Simulation summary

r2SCAN run on trigonal WRu3Ga2 (space group P-3m1, trigonal) finished: heat of formation = -0.3 eV/atom
r²SCAN0 run on cubic Rb2TlAlF6 (space group Fm-3m, cubic) finished: net spin moment = 0.0 μB per atom
r2SCAN run on tetragonal Ru2FeGa (space group P4/mmm, tetragonal) finished: net spin moment = 0.0 μB per atom
r2SCAN run on PbHgMoO5 (space group P-1) finished: density ρ = 7.84 g cm⁻³, cohesive energy per atom = 4.41 eV/atom
PBE run on tetragonal U3Bi2N2 (space group I4/mmm, tetragonal) finished: calculated band gap = 0.0 eV
PBE run on tetragonal Mn4RuPt3 (space group I4/mmm, tetragonal) finished: maximum on-site magnetic moment = 3.37 μ_B, net magnetization = 0.00 T, magnitude of the spin polarization at the Fermi level = 0.0 %, magnetic energy difference ΔE = E_other − E_FM (lowest-energy other order) = -302 meV per magnetic atom
r2SCAN run on orthorhombic HgAs (space group Pbca, orthorhombic) finished: calculated band gap = 0.6 eV
r²SCAN+rVV10 run on CdCl2-type nickel(II) chloride finished: maximum on-site magnetic moment = 1.59 μ_B, net magnetization = 0.00 T, magnetic energy difference ΔE = E_other − E_FM (lowest-energy other order) = -2 meV per magnetic atom; vs experiment: ordered moment = 2.11 μB (CdCl2 type, for Ni)
r2SCAN run on tetragonal CsCuCl2 (space group I4/mcm, tetragonal) finished: density ρ = 3.35 g cm⁻³, cohesive energy per atom = 3.24 eV/atom
r2SCAN run on monoclinic Ru2SiP (space group P21, monoclinic), no spin finished: cell volume per atom = 14 Å³ per atom
PBEsol run on A-type europia (space group P-3m1, trigonal) finished: calculated gap between the non-4f bands in the Hubbard-I approximation = 3.9 eV
r²SCAN+rVV10 run on tetragonal Ra2BiO3I (space group P4/nmm, tetragonal) finished: density ρ = 8.02 g cm⁻³, decomposition energy (negative if stable) = 35 meV per atom, cohesive energy per atom = 4.43 eV/atom
r²SCANh run on Na4CoO4 (space group P-421c) finished: maximum on-site magnetic moment = 3.05 μ_B, net magnetization = 0.51 T, magnetic energy difference ΔE = E_other − E_FM (lowest-energy other order) = 2 meV per magnetic atom
HSE06 run on trigonal LaAlTeO6 (space group P312, trigonal) finished: calculated band gap = 5.5 eV
r²SCAN+U run on monoclinic BFO (space group Cc, monoclinic) finished: calculated band gap = 2.6 eV
r²SCAN+U run on monoclinic Ac2CrMoO6 (space group P21/c, monoclinic) finished: maximum on-site magnetic moment = 2.37 μ_B, net magnetization = 0.00 T, magnetic energy difference ΔE = E_other − E_FM (lowest-energy other order) = -97 meV per magnetic atom
r²SCANh run on MoP2O8 (space group C2) finished: net spin moment = 0.0 μB per atom
r2SCAN run on monoclinic Li2PdF5 (space group Cc, monoclinic) finished: net spin moment = 0.0 μB per atom
a learned potential, harmonic, on a structure that the potential relaxed and DFT didn't run on monoclinic Mg2B3H13 (space group Cc, monoclinic) finished: MLIP-predicted lowest ω_opt(Γ) (< 0 if imaginary) = 36 cm^-1, maximum phonon frequency at Γ from a machine-learned interatomic potential (no NAC) = 2485 cm^-1, lowest vibrational wavenumber among modes that double the unit cell (machine-learned force field, negative when imaginary) = 23 cm^-1, MLIP maximum phonon frequency = 2490 cm^-1, average vibrational frequency calculated with a machine-learned force field = 1080 cm^-1, edge ratio ν_high/ν_low of the lowest-lying vibrational band gap predicted by an ML potential (1 for a gapless spectrum) = 1.26
LDA against the same mixture run on rhombohedral copper(III) fluoride (space group R-3c, rhombohedral), compare: mixture finished: formation energy with respect to competing phases (LDA) = -119 meV per atom
PBE run on orthorhombic CrMnAs2 (space group Pmc21, orthorhombic) finished: cell volume per atom = 15 Å³ per atom
r²SCAN disordered spins, mean field run on tetragonal FrFeCoAs2 (space group P4/nmm, tetragonal), transition: Néel finished: Néel temperature in the mean-field approximation from disordered local moments = 574 K
a fit to the RPA's screening (on r²SCAN's bands) run on tetragonal zinc thioaluminate (space group I-42m, tetragonal) finished: reciprocal screening length = 1.26 Å⁻¹
r²SCAN+rVV10 run on trigonal V3TeBr7 (space group P3m1, trigonal) finished: cell volume per atom = 26 Å³ per atom
r2SCAN run on PbGeF6 (space group P-1) finished: net spin moment = 0.0 μB per atom
HSE06 run on orthorhombic AgCa2YSe4 (space group Cmmm, orthorhombic) finished: calculated band gap = 2.6 eV
r2SCAN run on post-perovskite CaPtO3 finished: net spin moment = 0.0 μB per atom
HSE06 run on orthorhombic KBi2Cl7 (space group Cmmm, orthorhombic) finished: calculated band gap = 2.7 eV
a learned potential, on a structure that the potential relaxed and DFT didn't run on rhombohedral CuNiO2 (space group R-3m, rhombohedral) finished: MLIP-relaxed volume (no DFT relaxation) = 10.32 Å³ per atom, MLFF formation energy E_form of the MLFF-optimised structure without DFT re-optimisation = -0.913 eV/atom, energy relative to competing phases from a machine-learning potential, on a geometry optimized with the potential but not with DFT = 85 meV per atom
r2SCAN run on orthorhombic TcMn6Ir6 (space group Cmcm, orthorhombic) finished: maximum on-site magnetic moment = 3.74 μ_B, net magnetization = 0.00 T, magnitude of the spin polarization at the Fermi level = 0.0 %, magnetic energy difference ΔE = E_other − E_FM (lowest-energy other order) = -135 meV per magnetic atom
GW (G0W0@r²SCAN) run on xenotime yttrium orthophosphate finished: calculated band gap = 9.2 eV; vs experiment: optical gap = 8.55 eV (powder, 7 K, exciton peak in VUV luminescence excitation spectrum)
r²SCAN+rVV10 run on CsRbPa2S6 (space group Fm-3m) finished: cell volume per atom = 29 Å³ per atom